First-principles data

AlHf<sub>2</sub> in I4/mcm, No. 140 was studied in GGA-PBEsol, where its density of states within about 0.2 eV of the Fermi level equals 1.013 states/eV per atom, its Drude plasma energy (mean over directions) equals 3.676 eV, its Drude plasma energy (in the basal plane) equals 3.168 eV, its Drude plasma energy (along c) equals 4.523 eV, its resistivity times mean free path, ρλ (mean over directions) equals 12.67 10⁻¹⁶ Ω m² and its resistivity times mean free path, ρλ (in the basal plane) equals 16.47 10⁻¹⁶ Ω m². gallium(III) phosphide (GaP) (-1% biaxial strain parallel to (111)) was studied in GGA-PBEsol, where its shear modulus (Hill average) equals 53.62 GPa, its Young's modulus (Hill average) equals 134.5 GPa, its energy relative to the unstrained cell equals 2.560 meV/atom, its Poisson's ratio (Hill average) equals 0.254 and its longitudinal speed of sound in a polycrystal equals 6.203 km/s. Experimentally, unstrained GaP (F-43m) has a shear modulus of 55.3 GPa (isotropic average of measured elastic constants), a Young's modulus of 139 GPa (polycrystal, 298 K), a Poisson's ratio of 0.31 (single crystal) and a longitudinal speed of sound of 6.3 km/s. AlBNAs in R3m (at 4 GPa) was studied in GGA-PBEsol, where its change in volume equals -2.443 %. NaI in Fm-3m was studied in r²SCAN, where its mean electron effective mass equals 0.28 electron masses. CdMgSe<sub>2</sub> in R-3m, No. 166 (in the unit cell of MgZnSe<sub>2</sub>) was studied in GLLB-SC, where its mean electron effective mass equals 0.26 electron masses. Within TPSS, CaI2 in Pnnm is found to have a volume of 43 Å³ per atom. w-boron nitride in P6<sub>3</sub>mc, No. 186 (-2.4% biaxial strain parallel to (10-10)) was studied in PBEsol on HSE06 bands with spin–orbit coupling, where its electron mobility at 300 K (mean over directions) equals 4125 cm²/(V s), its electron mobility at 300 K (in the strained plane, on average) equals 4617 cm²/(V s), its electron mobility at 300 K (normal to the strained plane) equals 3140 cm²/(V s), its hole mobility at 300 K (mean over directions) equals 1126 cm²/(V s), its hole mobility at 300 K (in the strained plane, on average) equals 1396 cm²/(V s) and its hole mobility at 300 K (normal to the strained plane) equals 584.4 cm²/(V s). In the lab, BN (cubic, F-43m) shows a hole mobility of 500 cm²/(V s) (300 K, p-type, acceptor concentration 5e18 cm-3). In the lab, BN (zincblende, F-43m) shows an electron mobility of 200 cm²/(V s) (n-type, highest achieved, donor density 6e16 cm-3). B1 potassium fluoride was studied in GGA-PBEsol, where its lattice constant a equals 5.309 Å, its density equals 2.578 g/cm³, its mean distance to the nearest neighbour equals 2.655 Å, its shortest distance from F to its first shell of neighbours equals 2.655 Å and its longest distance from F to its first shell of neighbours equals 2.655 Å. In the lab, KF (Fm-3m) shows a = 5.35 Å (rock-salt, 298 K) and a density of 2.48 g/cm³ (NaCl type, 293 K). Within GGA-PBE, table salt (NaCl) is found to have a shear modulus (Hill average) of 14.29 GPa, a Young's modulus (Hill average) of 35.70 GPa, an elastic constant C11 of 47.49 GPa, an elastic constant C12 of 11.84 GPa and an elastic constant C44 of 12.32 GPa. Experiment gives it a shear modulus of 14.8 GPa (treated as isotropic solid), a Young's modulus of 42 GPa (single crystal, whisker, along its axis), a C11 of 49 GPa (NaCl structure, 298 K, adiabatic), a C12 of 13 GPa (single crystal, 300 K, adiabatic, ultrasonic) and a C44 of 13 GPa (rock-salt, 298 K). V<sub>2</sub>HfB<sub>6</sub> in R-3m, No. 166 was studied in TPSS (remark: doubtful: it includes the strain energy of another functional's geometry), where its formation energy equals -0.8 eV per atom. NaCl-type lanthanum phosphide (-1.5% [001] uniaxial strain) was studied in MACE-MPA-0 (machine-learned potential), where its volume equals 27 Å³ per atom. Experiment gives unstrained LaP (Fm-3m) a volume of 27.18 Å³/atom (diffraction). half-Heusler ScPdSb in F-43m (at 3 GPa) was studied in optB88-vdW, where its volume equals 21 Å³ per atom. SnGaSrH in P3m1, No. 156 (+0.8% biaxial strain parallel to (0001)) was studied in GGA-PBE, where its energy relative to the unstrained cell equals 0.974 meV/atom and its mean in-plane stress, positive in tension equals 0.907 GPa. Within LDA, hexagonal close-packed tin is found to have a density of states within about 0.2 eV of the Fermi level of 0.496 states/eV per atom, a mean Fermi velocity of 12.82 10⁵ m/s and an energy relative to the diamond structure of 45.23 meV/atom. Within GGA-PBEsol, Ag<sub>2</sub>CoTi in P4mm, No. 99 is found to have an elastic Debye temperature of 280.8 K. Within GFN1-xTB (tight binding), zinc-blende boron arsenide (+3.6% [111] uniaxial strain) (remark: without LO-TO splitting) is found to have a highest zone-center phonon frequency of 692 cm⁻¹. In the lab, unstrained BAs (zinc blende, F-43m) shows a highest zone-centre phonon of 698 cm⁻¹ (single crystal, 294 K, Raman spectroscopy). Ga<sub>2</sub>CS in P6<sub>3</sub>/mmc, No. 194 (in the unit cell of Ti<sub>2</sub>CS) was studied in GGA-PBEsol, where its mean distance to the nearest neighbour equals 2.218 Å and its mean distance from the Ga site to its 3 nearest neighbours equals 2.124 Å. lithium hydride (LiH) in Fm-3m, No. 225 was studied in GGA-PBEsol, where its lattice constant a equals 3.973 Å, its density equals 0.842 g/cm³, its mean distance to the nearest neighbour equals 1.986 Å, its shortest distance from H to its first shell of neighbours equals 1.986 Å and its longest distance from H to its first shell of neighbours equals 1.986 Å. In experiments on it, a = 4.093 Å (rock-salt) and the density is 0.8 g/cm³ (rock-salt). Within r²SCAN, rock-salt ScAs in Fm-3m (-1% biaxial strain in the (001) plane) is found to have a volume of 20 Å³ per atom. Experiment gives unstrained ScAs (Fm-3m) a volume of 20.39 Å³/atom (diffraction). Within GGA-PBEsol, Ga<sub>2</sub>Au in Fm-3m, No. 225 is found to have a formation energy of -0.2 eV per atom. SiGe<sub>7</sub> in P-43m, No. 215 was studied in GGA-PBE, where its bulk modulus equals 62 GPa. Within rVV10, RuVN2 in P-6m2 is found to have a volume of 10 Å³ per atom. Within GGA-PBEsol, zinc telluride (ZnTe) (-0.5% biaxial strain parallel to (110)) is found to have a hole mass (harmonic mean over directions) of 0.186 m_e, a shear modulus (Hill average) of 24.21 GPa, a Young's modulus (Hill average) of 63.13 GPa, an energy relative to the unstrained cell of 0.762 meV/atom and a Poisson's ratio (Hill average) of 0.304. As measured, unstrained ZnTe (F-43m) has a shear modulus of 23 GPa (polycrystal, 298 K), a Young's modulus of 61.1 GPa and a Poisson's ratio of 0.31. As measured, unstrained ZnTe (zincblende, F-43m) has a hole mass of 0.65 m_e (300 K). Within GGA-PBE, L1₁-ordered CuPt (pressurized to 20 GPa) (remark: doubtful) is found to have a density of states within about 0.2 eV of the Fermi level of 0.380 states/eV per atom.